Computed values

| Compound | Symmetry | Case | Theory | Volume [Å³/atom] | measured |
|---|---|---|---|---|---|
| hexagonal Co1 Ge1 N2 | P63/mmc, hexagonal | - | PBEsol | 10.0 | - |
| orthorhombic Ag2 Ge1 S3 | Imm2, orthorhombic | - | PET-MAD-S 1.6 (machine-learned potential) | 22.3 | Ag2 Ge1 S3 (Cmc21): volume = 22.06 Å³/atom (diffraction) |
| monoclinic Cs1 Ga1 Se2 | C2/c, monoclinic | - | r²SCAN | 35.0 | - |
| tetragonal Cu5 Sb1 Sn1 | P4/mmm, tetragonal | - | r²SCAN | 15.6 | - |
| cubic As1 Cu3 S4 | P-43m, cubic | +1.6% (001) biaxial strain | HSE06 | 18.6 | unstrained As1 Cu3 S4 (Pmn21): volume = 18.37 Å³/atom (diffraction) |
| tetragonal In1 Rh2 Si1 | P4/mmm, tetragonal | - | rSCAN | 14.8 | - |
| WMo2S2Se4 | Cm | -1.2% uniaxial strain along [010] | GFN1-xTB (tight binding) | 18.5 | - |
| tetragonal Bi1 O1 Sb1 Sr4 | I4mm, tetragonal | - | r²SCAN | 31.4 | - |
| AgBGeO4 | I-4 | - | PBEsol | 11.5 | - |
| Ag4InSn3Sb4 | Pm | - | PBEsol | 23.1 | - |
| tetragonal Au2 La1 Pb2 | I4/mmm, tetragonal | - | MS0 | 26.2 | - |
| tetragonal Fe2 Ge1 Si1 Y1 | I4mm, tetragonal | +0.75% (001) biaxial strain | MACE-MPA-0 (machine-learned potential) | 15.6 | - |